Simulation summary

We ran PBE0@PBE on SiC3 (space group R3m) (-0.75% biaxial strain in the (0001) plane) and found that its calculated smallest direct gap is 4.768 eV.
We ran DFT-LDA on Y2GeSiO7 (space group Cm, no. 8) ((010) in-plane biaxial strain of +1%, no out-of-plane cell relaxation) and found that its calculated smallest direct gap is 4.130 eV.
When 2H-WSe2 (uniaxially strained by +1.6% along [1-100]) is calculated with GW (G0W0 from PBE), the calculated smallest direct gap is 1.910 eV. As measured, WSe2 (P63/mmc) has a smallest direct gap of 1.69 eV (as the energy of the A exciton, extrapolated to 0 K, by reflectance contrast spectroscopy, on a flake 20 nm thick).
When Cu2InAlO4 (space group P-3m1, no. 164) (-0.8% equibiaxial strain in (0001)) is calculated with RPBE, the calculated smallest direct gap is 1.412 eV.
We ran HSE06@PBE on a sheet of CdSe and found that its calculated smallest direct gap is 2.414 eV.
We ran HSE06 hybrid DFT on marcasite-type FeSe2 (space group Pnnm, no. 58) (uniaxially strained by +1.2% along [010]) (remark: doubtful) and found that its calculated smallest direct gap is 2.072 eV.
When ScAlN2 (space group P4/mmm, no. 123) ((100) in-plane biaxial strain of +1.6%, no out-of-plane cell relaxation) is calculated with GW (G0W0 from PBEsol), the calculated smallest direct gap is 1.774 eV.
We ran HSE06 hybrid DFT on BaSiF6 (space group P2/m, no. 10) and found that its calculated smallest direct gap is 4.352 eV.
We ran DFT (PBE) on LiAgTaNbO6 (space group R3, no. 146) and found that its calculated smallest direct gap is 2.141 eV.
When chalcopyrite AgAlSe2 (space group I-42d, no. 122) (-4.5% equibiaxial strain in (100)) is calculated with PBE+D4, the calculated smallest direct gap is 1.245 eV. When unstrained AgAlSe2 (chalcopyrite, I-42d) is measured, the band gap is 2.55 eV.
We ran HSE06@PBE on GaAlO3 (space group Cm, no. 8) ((001) in-plane biaxial strain of -4.5%, no out-of-plane cell relaxation) and found that its calculated smallest direct gap is 5.947 eV. As measured, GaAlO3 (alloy, R-3c) has a band gap of 6.45 eV (film, XPS energy-loss onset).
We ran GLLB-SC on InScO3 (space group P63/mmc, no. 194) (in the unit cell of InGaO3) and found that its calculated smallest direct gap is 5.197 eV.
When cubic GeTe is calculated with r2SCAN meta-GGA (remark: doubtful: the gap is so narrow that the bands may be crossed or inverted), the calculated smallest direct gap is 0.142 eV.
When Li6Hf2O7 (space group C2/c, no. 15) (-3% equibiaxial strain in (001)) is calculated with HSE06@PBE, the calculated smallest direct gap is 5.967 eV.
We ran DFT (PBE) on LaZnPO (space group P4/nmm, no. 129) (-0.5% equibiaxial strain in (100)) and found that its calculated smallest direct gap is 0.591 eV. Experiment gives unstrained LaZnPO (P4/nmm) a band gap of 1.5 eV (approximate).
We ran PBE+D4 on Al2SeS (space group P-6m2) and found that its calculated smallest direct gap is 2.301 eV.